DFT results

In$_{4}$BAs$_{2}$PSb$_{2}$ in Cm, no. 8, (001) plane strained biaxially by -0.8% by MACE-MPA-0 (machine-learned potential) → V/N 27.6 Å^3/atom
RuPtCuAl3 in Amm2 by PBEsol → min. optical phonon freq. at Γ (imag. as negative) 83.08 cm⁻¹, e-ph coupling constant 0.590, 300 K electron mean free path 3.816 nm
CaCdGe in P4/nmm by optPBE-vdW → theoretical energy gap 0.00 eV
α-Ge$_{3}$N$_{4}$, (11-20) plane strained biaxially by +1.2% by HSE06 → theoretical direct gap E$_{g}$,dir 3.729 eV
Zn$_{3}$Au$_{2}$Sc$_{3}$ in P-62m, no. 189 by r2SCAN+SOC → V/N 18.8 Å^3/atom
V4Mo2N3 in C2 by PBEsol → compression modulus 300 GPa
CaN$_{2}$Cl$_{2}$ in C2/m, no. 12, (001) plane strained biaxially by +1.6% by DD-r2SCANH → theoretical energy gap 10.00 eV
AlCuNiNb in P6$_{3}$mc, no. 186 by PBEsol → min. optical phonon freq. at Γ (imag. as negative) 124.8 cm⁻¹, ab-plane electron-phonon resistivity at 300 K 68.10 micro-ohm cm, phonon-limited resistivity along the c axis at 300 K 70.40 micro-ohm cm, e-ph coupling constant 0.393, 300 K electron mean free path 2.983 nm
Cr$_{5}$Ti in C2/m, no. 12, at the lattice parameters of TiV$_{5}$ by PBEsol → theoretical energy gap 0.00 eV
K$_{4}$H$_{2}$ClBr in P2/m, no. 10, at a pressure of 8 GPa by SevenNet-0 (machine-learned potential) → V/N 21.8 Å^3/atom
Al2B2AsP3 in Pm by PBEsol → ΔE$_{f}$ -0.23 eV/atom
VNbCN in P4/nmm by BEEF-vdW → V/N 10.1 Å^3/atom
TeSe2 in C2, -3% uniaxial strain along [010] by HSE06+D3 → cell length b 4.246 Å, largest Se–ligand distance in the first coordination shell 2.573 Å
cubic double perovskite MoMgSr$_{2}$O$_{6}$ by DD-r2SCANH → theoretical energy gap 4.20 eV [experiment: MoMgSr2O6 (I4/m): band gap 2.7 eV (powder, diffuse reflectance)]
OsMn$_{2}$C$_{6}$As$_{6}$ in P-31m, no. 162 by r2SCAN → N(E) within ~0.4 eV of E$_{F}$ 0.135 states/eV per atom, spin polarization near the Fermi level 84.27 %, max. atomic spin moment m$_{s}$ 4.347 μ_B
AlW$_{3}$Ta$_{4}$ in Pmmm, no. 47 by PBEsol (remark: without LO-TO splitting) → highest-frequency Γ mode without LO–TO splitting 329 cm⁻¹
PbCa$_{2}$SrTe$_{2}$Se$_{2}$ in P2/m, no. 10 by PBEsol → V/N 30.4 Å^3/atom
Cu$_{3}$BaO$_{4}$ in Cmmm, no. 65, (010) plane strained biaxially by +2% by BEEF-vdW → net magnetic moment μ 0.09 μB/atom
LaAu2ZnAl2 in P-3m1 by r2SCAN → bulk resistivity at room temperature 35.1 micro-ohm cm
PbLi$_{2}$F$_{6}$ in P-31m, no. 162 by HSE06 (remark: without LO-TO splitting) → highest-frequency Γ mode without LO–TO splitting 530 cm⁻¹
Sr$_{3}$Na$_{3}$AsSb$_{2}$ in P-62m, no. 189, at a pressure of 3 GPa by PBEsol → min. optical phonon freq. at Γ (imag. as negative) 92.56 cm⁻¹
Al3Zn2Sn in P4/mmm by PBEsol → compression modulus 70 GPa
In$_{2}$AgAu in Pm, no. 6 by r2SCAN → ΔE$_{f}$ -0.14 eV/atom
Si6GeCSn4 in C2, -1.2% biaxial strain in the (001) plane by r2SCAN → V/N 22.4 Å^3/atom
Ni$_{2}$TaSi$_{2}$ in I4/mmm, no. 139 by HISS → N(E) within ~0.2 eV of E$_{F}$ 0.231 states/eV per atom
SnPt$_{6}$Ta in P4/mmm, no. 123 by PBEsol → N(E) within ~0.2 eV of E$_{F}$ 0.538 states/eV per atom, modulus of rigidity (Hill average) 76.19 GPa, modulus of elasticity (Hill average) 207.2 GPa, single-crystal elastic constant C11 355.1 GPa, single-crystal elastic constant C12 201.7 GPa, single-crystal elastic constant C13 192.9 GPa
In$_{2}$BN$_{2}$P in Imm2, no. 44 by EV93 (remark: doubtful: the gap is so narrow that the bands may be inverted) → average electron effective mass 0.09 m0
Mg4TeSe3 in Pm-3m, +1% biaxial strain in the (111) plane by HSE06 (remark: without LO-TO splitting) → highest-frequency Γ mode without LO–TO splitting 263 cm⁻¹
Hg2BeSeTe2 in Imm2, at 3 GPa by r2SCAN → lattice parameter a 4.162 Å, cell length b 4.218 Å, unit-cell edge length c 18.59 Å, crystallographic density D$_{x}$ 7.576 g/cm^3, mean nearest-neighbour distance 2.544 Å, average nearest-neighbor distance at the 4-coordinate Be site 2.390 Å
2H-WSe2 in P63/mmc by r2SCAN+rVV10 (remark: doubtful) → lattice thermal conductivity parallel to c (300 K) 2.639 W/mK [experiment: thermal conductivity 2.2 W/(m K) (along c, 295 K, time-domain thermoreflectance)]
WZ InAs, -1% uniaxial deformation along [11-20] by HISS → theoretical energy gap 0.84 eV [experiment: InAs (wurtzite, P63mc): band gap 0.44 eV (nanostructure, 300 K, polarized photocurrent spectroscopy)]
AuAgS in P2$_{1}$/m, no. 11, (100) plane strained biaxially by +1% by r2SCAN+D3(BJ) → theoretical direct gap E$_{g}$,dir 0.413 eV